cubic MgRuNiAl in F-43m by HSE12 → DOS within ~0.2 eV of EF 0.262 states/eV per atom, mean Fermi velocity ⟨vF⟩ 8.765 10⁵ m/s
AgMnBr3 in C2/m by HSE06 → lattice constant a 7.048 Å, lattice constant b 12.23 Å, lattice parameter c 7.159 Å, ρ 4.668 g cm⁻³, mean distance to the closest neighbouring atom 2.646 Å, β angle of the conventional unit cell 111.8 degrees
Ca4Pd3Cu in Pmm2 by r2SCAN → volume 23 A^3/atom
orthorhombic InAl4As3Sb2(100) surface in Imm2, 8.4 Å thin film by HSE12s → theoretical minimum direct band gap 1.666 eV
triclinic Pt2Au2Cu3 in P-1 by EAM (force field) (remark: without LO-TO splitting) → maximum zone-center phonon frequency (no LO-TO splitting) 210 cm^-1
Sc2Fe2CSn2 in C2/m, (010) surface, 6.7 Å film by r2SCAN → magnetic moment per atom 0.6 μ_B/atom
tetragonal Ag3CuAl2(110) surface in P4mm, 4.3 Å thin film by r2SCAN → E_vac − EF 4.3 eV
orthorhombic Bi2OSF2(110) surface in Pmc2_1, 10.3 Å thin film by HSE06 (remark: doubtful: it includes the strain energy of another functional's geometry) → γ_surf 0.3 J/m²
hexagonal CrRh5(10-10) surface in P-62m, 8.0 Å thin film by HSE06 (remark: doubtful: it includes the strain energy of another functional's geometry) → γ_surf 2.7 J/m²
AlB2-type MgB2 in P6/mmm, Zr substituting for Mg, 1 in 24 by r2SCAN+SOC → DOS within ~0.4 eV of EF 0.202 states/eV per atom
CdHgS2 in R3m by PET-OMAD-S (machine-learned potential) → ΔHf -0.4 eV atom⁻¹
trigonal SnPt2Se6 in P-31m by r2SCAN+D3(BJ) → volume 24 A^3/atom
monoclinic Na2CoSnO4 in P2/m, point defect F_O (3-fold site), substituted fraction x = 1/16 by r2SCAN+rVV10 (remark: doubtful: it includes the strain energy of another functional's geometry) → energy of substitution 0.2 eV
Pt2CuAl in I4/mmm by AM05 → DOS within ~0.4 eV of EF 0.256 states/eV per atom
MgAgInS3 in Cm by r2SCAN → ΔHf -0.9 eV atom⁻¹
trigonal La3Bi2S in P-3m1 by HISS → theoretical E_gap 0.0 eV
monoclinic YP5(001) surface in P2_1/m, 15.5 Å thin film by HSE12s (remark: doubtful) → E_vac − EF 4.0 eV
W2S2SeTe in Cm by PET-OMat-S+D3(BJ) (machine-learned potential) → frequency of the lowest Γ-point optical mode (negative values denote imaginary frequencies) 22.60 cm^-1
Sc3As2 in Pnma, (010) surface, 7.7 Å film by HSE06 (remark: doubtful: it includes the strain energy of another functional's geometry) → γ_surf 1.5 J/m²
Nb2C in P-3m1, (11-20) surface, 7.8 Å film by r2SCAN → DOS within ~0.2 eV of EF 0.555 states/eV per atom
rhombohedral ordered BaS0.25Se0.75(11-20) surface in R-3m, 4.6 Å thin film by r2SCAN → electron affinity (EA) 1.3 eV
NbWS3Se, point defect Bi_Se in a sheet, substituted fraction x = 1/6 by LDA → DOS within ~0.4 eV of EF 0.449 states/eV per atom
monoclinic Hf4W2Al5Sn in P2/m, far configuration by HSE06 → DOS within ~0.4 eV of EF 0.424 states/eV per atom
orthorhombic BaHgSnS4 in Ama2, point defect V_Hg (q = 0), 28-atom simulation cell by r2SCAN → theoretical maximum gap around the Fermi energy 1.867 eV, theoretical highest occupied to lowest unoccupied eigenvalue gap 0.000 eV [lab value: undoped BaHgSnS4 (Ama2): band gap 2.77 eV (powder)]